DFT (PBEsol) gives trigonal ordered In$_{0.5}$Ga$_{0.5}$As(11$\bar{2}$0) in P3m1 (8.3 Å film) a mean nearest-neighbour distance of 2.481 Å, a slab thickness d between the centres of the outermost atoms of 6.969 Å and a closest atom–atom distance of 2.411 Å.
DFT (PBE) predicts that trigonal ZrHfCN in P3m1 has an average DOS within approximately ±0.4 eV of the Fermi level of 0.311 states/eV per atom.
HSE06@PBE predicts that the (11-20) surface of AlBN2 in P3m1 (4.3 Å film) has a calculated lowest direct bandgap of 3.189 eV.
DFT (PBE) gives rhombohedral ordered K$_{0.5}$Li$_{0.5}$Ta$_{0.5}$Nb$_{0.5}$O$_{3}$ in R3 (remark: doubtful: it includes the strain energy of another functional's geometry) a ΔE$_{mix}$ vs. R3 KLiTa$_{2}$O$_{6}$ and R3 KLiNb$_{2}$O$_{6}$ of -0.386 meV atom⁻¹.
MACE-MPA-0 (machine-learned potential) predicts that hexagonal GeO$_{2}$ in P6$_{4}$22 has an atomic volume of 16.8 A^3/atom. In the lab, GeO2 (P42/mnm) shows a volume of 9.21 Å³/atom (diffraction).
DFT (PBE) gives cubic ordered Hf$_{0.75}$Zr$_{0.25}$N in Pm$\bar{3}$m a density ρ of 12.00 g/cc, a mean nearest-neighbour distance of 2.277 Å, a lattice parameter along the a axis of 4.555 Å, an average bond length from Zr to its 6 closest atoms of 2.277 Å and an average bond length from Hf to its 6 closest atoms of 2.277 Å.
DFT (PBE) gives cubic GeAs$_{3}$ in Im$\bar{3}$m a K$_{0}$ of 75 GPa.
DFT (PBE) gives ellisite (Tl3AsS3) in R3m an atomic volume of 29.2 A^3/atom. In experiments on it, the volume is 26.41 Å³/atom (diffraction).
DFT (PBEsol) gives cubic HfSr$_{2}$SiO$_{6}$(1 1 0) in Fm$\bar{3}$m (5.5 Å film) a VBM depth below vacuum of 4.82 eV.
revPBE predicts that orthorhombic WNb$_{3}$O$_{8}$ in C222 has an atomic volume of 11.9 A^3/atom.
DFT (PBEsol) predicts that half-Heusler BiPtGd has a maximum local spin moment of 6.813 μ_B. In the lab, it shows an ordered moment of 7.6 μB (half-Heusler (MgAgAs type), for Gd, 0 K, neutron powder diffraction).
DFT (r2SCAN) gives orthorhombic VTiSiGe in Pmm2 an average DOS within approximately ±0.4 eV of the Fermi level of 0.601 states/eV per atom.